β-Si3N4 in P63/m, at 15 GPa by SevenNet-l3i5 (machine-learned potential) → lowest Γ-point phonon frequency excluding acoustic modes (imaginary reported as negative) 148.9 cm-1
alpha-gallia in R-3c, -2% axial strain in the [0001] direction by r²SCAN → atomic volume 9.6 Å³ per atom; vs lab value: unstrained Ga2O3 (C2/m): volume = 10.44 Å³/atom (273 K, diffraction)